Nb2Pb4O9 in P63/m by hybrid DFT (HSE06) → volume per atom 16.1 Å³/atom
Al3InS4 in P63mc, +3% (0001) biaxial strain by HSE06+D3 → volume per atom 24.2 Å³/atom
LiLu2NbO6 in P21/c, +0.8% biaxial strain in the (010) plane by hybrid DFT (HSE06) → volume per atom 11.8 Å³/atom
SnAl4Pt in P4/mmm by DFT (r2SCAN) → volume per atom 19.7 Å³/atom
cubic CsPbCl3 in Pm-3m by DFT (r2SCAN) → volume per atom 36.4 Å³/atom; vs observed: volume 35.22 Å³/atom (diffraction)
Co3Si in P63/mmc, [0001] axis strained uniaxially by +3% by BEEF-vdW → volume per atom 10.7 Å³/atom
Sn3WTe2S2Se4 in Pm by r2SCAN+rVV10 → volume per atom 26.2 Å³/atom
IrTe6Br3 in R-3c by r2SCAN+rVV10 → volume per atom 31.1 Å³/atom
antifluorite dimagnesium germanide in Fm-3m, [001] axis strained uniaxially by +1% by SevenNet-0 (machine-learned potential) → volume per atom 22.1 Å³/atom
InAl3Ga4As6Sb2 in Cm, [100] axis strained uniaxially by -1.2% by DFT-PBEsol → volume per atom 24.9 Å³/atom
ReBaF6 in R-3 by DFT-PBEsol → volume per atom 23.1 Å³/atom
SiGe in P-6m2, +0.75% (10-10) biaxial strain by hybrid DFT (HSE06) → volume per atom 21.6 Å³/atom
MgTl2H4 in I4/mmm by MACE-MPA-0 (machine-learned potential) → volume per atom 16.2 Å³/atom
Na2CsP in R3m by DFT-PBEsol → volume per atom 33.9 Å³/atom
In2CoGeO6 in R3 by DFT (r2SCAN) → volume per atom 11.1 Å³/atom
Nb2HfCaO8 in I-4m2 by MACE-MPA-0 (machine-learned potential) → volume per atom 14.2 Å³/atom
NiIr2PtGe4 in Pm by PET-OMat-S (machine-learned potential) → volume per atom 15.8 Å³/atom
V2AlC MAX phase in P63/mmc, +0.75% biaxial strain in the (10-10) plane by DFT (r2SCAN) → volume per atom 12.0 Å³/atom
In2Al4PSb5 in Cm by DFT-PBEsol → volume per atom 29.4 Å³/atom
Sn in P6/mmm by hybrid DFT (HSE06) → volume per atom 27.3 Å³/atom; vs observed: Sn (I41/amd): volume 27.05 Å³/atom (diffraction)
PbCaSr in Pnma by DFT (r2SCAN) → volume per atom 35.8 Å³/atom; vs observed: volume 35.84 Å³/atom (diffraction)
Cu3P in Pm-3m by DFT-PBEsol → volume per atom 20.1 Å³/atom; vs observed: Cu3P (P63cm): volume 12.48 Å³/atom (diffraction)
SbBSe in R-3m, +1.5% (0001) biaxial strain by rVV10 → volume per atom 20.3 Å³/atom
SnGe2SeTe2 in P-3m1 by PET-MAD-S 1.6 (machine-learned potential) → volume per atom 27.0 Å³/atom